* NbCuO₃ (C2/m): DFT (r2SCAN) (remark: without LO-TO splitting) highest optical phonon frequency at Γ 884 cm⁻¹
* C₂INO (P1̄), lattice parameters set to C₂BrNO values: r2SCAN+D3(BJ) (remark: without LO-TO splitting) highest optical phonon frequency at Γ 2275 cm⁻¹
* AcSr₂NaTe₂Se₂ (P2/m), +1% uniaxial strain parallel to [010]: DFT (r2SCAN) (remark: without LO-TO splitting) highest optical phonon frequency at Γ 172 cm⁻¹
* CuNiAs (F4̄3m): DFT (PBEsol) (remark: without LO-TO splitting) highest optical phonon frequency at Γ 266 cm⁻¹
* MnS2 (R-3m), +1.2% biaxial strain in the (0001) plane: r2SCAN+rVV10 (remark: without LO-TO splitting) highest optical phonon frequency at Γ 377 cm⁻¹ [expt.: unstrained MnS2 (pyrite, Pa-3): highest zone-centre phonon 480 cm⁻¹ (powder, Raman scattering in diamond anvil cell)]
* Mg₄HgS₅ (I4̄m2): PET-MAD-S 1.6+D3(BJ) (machine-learned potential) (remark: without LO-TO splitting) highest optical phonon frequency at Γ 408 cm⁻¹
* BeZnSe₂ (I4̄2d), +3% shear, axes [110] and [001]: DFT (PBEsol) (remark: without LO-TO splitting) highest optical phonon frequency at Γ 525 cm⁻¹
* CoV₅ (Cmmm): DFT (PBEsol) (remark: without LO-TO splitting) highest optical phonon frequency at Γ 316 cm⁻¹
* AgPtSrGe₂ (I4̄m2): SevenNet-0 (machine-learned potential) (remark: without LO-TO splitting) highest optical phonon frequency at Γ 174 cm⁻¹
* GeV₃C₃Sn (Amm2): DFT (PBEsol) (remark: without LO-TO splitting) highest optical phonon frequency at Γ 662 cm⁻¹
* Sn₂Si₃ (Imm2): DFT (r2SCAN) (remark: without LO-TO splitting) highest optical phonon frequency at Γ 435 cm⁻¹
* CdHgZn2S4 (I-4), on the lattice of CdHgZn2Se4: hybrid DFT (HSE06) (remark: without LO-TO splitting) highest optical phonon frequency at Γ 254 cm⁻¹